{"formula": "LaCdAsO", "sg": "P4/nmm", "xc": "HSE06", "computed band gap Eg [eV]": 1.92}
{"formula": "Rb3LuBr6", "sg": "#14", "xc": "HSE06", "computed band gap Eg [eV]": 5.77}
{"formula": "Na2Ga2O3", "sg": "#12", "xc": "r²SCAN", "V/N [Å³ per atom]": 13.1}
{"formula": "alpha-lead(II) oxide", "sg": "#129", "xc": "r²SCAN+rVV10", "V/N [Å³ per atom]": 19.8, "measured": "volume = 19.65 Å³/atom (30 K, diffraction)"}
{"formula": "Rb2HgGeO4", "sg": "#82", "xc": "r²SCANh", "computed band gap Eg [eV]": 2.82}
{"formula": "KLuCr2O8", "sg": "#82", "xc": "r²SCAN", "magnetic moment per atom [μB per atom]": 0.00}
{"formula": "C3N3Cl3 (cyanuric chloride)", "sg": "#15", "xc": "r²SCAN+rVV10", "density [g/cm^3]": 2.02, "decomposition energy (negative if stable) [meV atom⁻¹]": 105, "cohesive energy Ec [eV atom⁻¹]": 4.65}
{"formula": "elpasolite K2LiScF6", "sg": "Fm-3m", "xc": "time-dependent LDA", "main peak position of the TDDFT energy-loss function [eV]": 27.3}